Simulation summary

We ran r2SCAN on Sc₄Mg₂NiSi₃ (space group Amm2) and found that its theoretical band gap is 0.00 eV.
When Yb₃(PO₄)₂ (space group R-3m) is calculated with r²SCANh, the volume is 11.6 Å³/atom.
We ran HSE06 on RbHgNbF₆ (space group F-43m) and found that its theoretical band gap is 3.48 eV.
When CrCoPt₂ (space group P4/mmm) is calculated with r2SCAN, the volume is 13.9 Å³/atom. As measured, it has a volume of 13.66 Å³/atom (diffraction).
We ran r²SCAN+rVV10 on AgCoF₆ (space group P-1) and found that its energy of formation is -1.68 eV/atom.
We ran r2SCAN on Ti₄N₅ (space group I4/m) and found that its theoretical band gap is 0.00 eV.
When ReGa₂Ge (space group P2₁/c) is calculated with PBE, the net moment is 0.00 μB/atom.
When NdMnGe (space group Pnma) is calculated with r2SCAN, the energy of formation is -0.65 eV/atom.
We ran r²SCAN+rVV10 on Na₂HfS₃ (space group C2/m) and found that its energy of formation is -1.73 eV/atom.
We ran r²SCAN+rVV10 on Li₄Sr₃Ge₂N₆ (space group C2/m) and found that its energy of formation is -0.75 eV/atom.
We ran r²SCAN+rVV10 on NaRhI₄ (space group P2/c) and found that its theoretical least direct gap is 0.98 eV.
We ran r²SCAN+rVV10 on PaCoGeH₂ (space group P-6m2) and found that its volume is 11.7 Å³/atom.